Simulation summary

We ran AM05 on ordered Al₀.₇₅In₀.₂₅P [Amm2] (under uniaxial strain of +2.25% in the [100] direction) and found that its energy relative to the unstrained cell is 3.920 meV/atom and its uniaxial stress, positive in tension is 2.480 GPa.
We ran DFT (PBEsol) on As₂CsF₁₂Tl [P1̄] (under biaxial strain of -3.6% in the (001) plane) and found that its volume is 15.6 Å³/atom.
When ordered NbAs₀.₅P₀.₅ [Imm2] (under uniaxial strain of +0.75% in the [001] direction) is calculated with DFT (PBEsol), the energy relative to the unstrained cell is 0.478 meV/atom and the uniaxial stress, positive in tension is 1.380 GPa.
When GeO₆Si₂ [C222] (under uniaxial strain of +2% in the [010] direction) is calculated with DFT (PBE), the energy relative to the unstrained cell is 1.475 meV/atom and the uniaxial stress, positive in tension is 1.768 GPa.
We ran GW (G₀W₀@PBEsol) on ordered Sc₀.₅In₀.₅N [P4/mmm] and found that its calculated smallest direct gap is 1.415 eV.
When CdMgO₆Zn₄ [C2] is calculated with PBE+D3 (remark: doubtful: it includes the strain energy of another functional's geometry), the formation energy is -1.55 eV/atom.
When β′-AgZn [Pm-3m] (-1% uniaxial strain along [111]) is calculated with DFT (PBEsol), the density of states within about 0.2 eV of the Fermi level is 0.242 states/eV per atom, the mean Fermi velocity is 14.63 10⁵ m/s, the energy relative to the unstrained cell is 0.703 meV/atom and the uniaxial stress, positive in tension is -1.564 GPa.
When Al₆MoTi [P4/mmm] (biaxially strained by -3.6% in the (001) plane, cell otherwise fixed) is calculated with DFT (PBEsol), the mean distance to the nearest neighbour is 2.583 Å, the shortest distance from Mo to its first shell of neighbours is 2.583 Å and the longest distance from Mo to its first shell of neighbours is 2.803 Å.
When RbZn2BO3Cl2 [R32] is calculated with DFT (r2SCAN), the formation energy is -2.06 eV/atom.
We ran SCAN on Ge₃LaRh [I4mm] and found that its density of states within about 0.2 eV of the Fermi level is 0.318 states/eV per atom.
When barium nickel tantalate [P3̄m1] is calculated with WC, the largest spin moment on one atom is 1.601 μB.
We ran DFT (PBE) on S₃Se₃Sn₂Ta [P3m1] (at the lattice parameters of VSn₂S₃Se₃) and found that its calculated band gap is 0.00 eV.
We ran hybrid DFT (HSE06) on stishovite (silica) [P4₂/mnm] and found that its calculated smallest direct gap is 7.302 eV. Measurements on SiO2 (P42/mnm) find an optical gap of 8.75 eV (single crystal, 290 K, optical absorption threshold).
We ran DFT (PBEsol) on LiMoTa₂ [Fm3̄m] and found that its density is 12.14 g/cm³, its mean distance to the nearest neighbour is 2.743 Å, its lattice constant a is 6.335 Å and its mean distance from the Li site to its 8 nearest neighbours is 2.743 Å.
When NbTi3Si2Ge2 [Pmmm] is calculated with rSCAN (remark: doubtful: it includes the strain energy of another functional's geometry), the formation energy is -0.45 eV/atom.
When GaLuN₃Y [Imm2] is calculated with DFT (PBE), the electron effective mass is 0.34 m_e.